DFT results

## CaFCl (P4/nmm), -1.5% biaxial strain in the (001) plane
r²SCAN+D3(BJ) results
average volume per atom: 16.7 Å³ per atom
experimental value: unstrained CaFCl (P4/nmm): volume = 17.23 Å³/atom (diffraction)

## HfZr2VS8 (P3m1)
TPSS results
highest spin magnetic moment among all atomic sites: 1.282 Bohr magnetons

## Cs2BaSnBr2Cl4 (I4/mmm), on the lattice of Cs2PbSnBr2Cl4
HSE06@PBE results
calculated band-gap energy: 3.83 eV

## Ba2ScTaO6 (P4/mmm)
PBE results
elastic stiffness c33: 234.7 GPa
elastic stiffness c44: 85.46 GPa

## TaAs2 (P6222)
r²SCAN+SOC results
near-Fermi-level density of states (DOS, window half-width ≈ 0.2 eV): 0.496 states/eV per atom

## MoTi7N8 (P2/m)
PET-OMAD-S (machine-learned potential) results
lowest q = 0 optical phonon frequency ν_opt (minus sign if imaginary): -174.0 cm-1

## MoSe2 (Pa-3), at 3 GPa
WC results
near-Fermi-level density of states (DOS, window half-width ≈ 0.4 eV): 0.679 states/eV per atom
spin polarization near the Fermi level: -9.93 %
highest spin magnetic moment among all atomic sites: 1.327 Bohr magnetons

## SC16 GaAs
PBE results
empirically predicted hardness H_V: 5.945 GPa
polycrystalline longitudinal sound velocity: 4.536 km/s
polycrystalline transverse sound velocity: 2.691 km/s
Debye temperature derived from elastic moduli: 316.2 K
experimental value: GaAs (F-43m): transverse speed of sound = 3.35 km/s (single crystal, 300 K, piezoelectrically active shear mode), Debye temperature = 362 K (273.2 K, calorimetric); GaAs (cubic, F-43m): Knoop hardness = 750 kgf/mm² (298 K), longitudinal speed of sound = 5.2 km/s

## Pd6GeSi2 (P-62m), +1% uniaxial strain along [11-20]
LAK results
near-Fermi-level density of states (DOS, window half-width ≈ 0.2 eV): 0.241 states/eV per atom

## ZrTa3Si4 (Pm)
PBE results
mean distance between the tantalum site and the 7 closest atoms: 2.677 angstrom

## L12 TiAl3 (Pm-3m)
PBE results
remark: doubtful: it includes the strain energy of another functional's geometry
E_f: -0.37 eV/atom
experimental value: TiAl3 (I4/mmm): formation enthalpy = -142.26 kJ/mol (298 K)

## WSiC2 (P3m1)
PBEsol results
unit-cell parameter a: 3.090 angstrom
unit-cell edge length c: 5.588 angstrom
density ρ: 8.480 g/cc
average nearest-neighbour interatomic distance: 1.931 angstrom

## ZnSnO2 (P4mm)
PBE+D3(BJ)+U results
remark: doubtful: the cell is unstable against strain in DFT
elastic stiffness c11: 101.4 GPa
elastic stiffness c12: 91.88 GPa
elastic stiffness c13: 9.73 GPa
elastic stiffness c33: 20.48 GPa
elastic stiffness c44: -5.16 GPa

## MoSSe (P3m1), +1.5% biaxial strain in the (0001) plane
HSE06@PBE results
calculated band-gap energy: 0.79 eV
experimental value: MoSSe (P3m1): optical gap = 1.78 eV (film, 1 layer, 0 K, photoluminescence of the neutral exciton)

## Hg2SeTe (P3m1), on the lattice of Cd2SeTe
PBEsol results
average nearest-neighbour interatomic distance: 2.686 angstrom
mean distance between the mercury site and the 4 closest atoms: 2.727 angstrom

## LaAu2Si2 (I4/mmm)
PBE results
average volume per atom: 19.8 Å³ per atom
experimental value: volume = 19.15 Å³/atom (diffraction)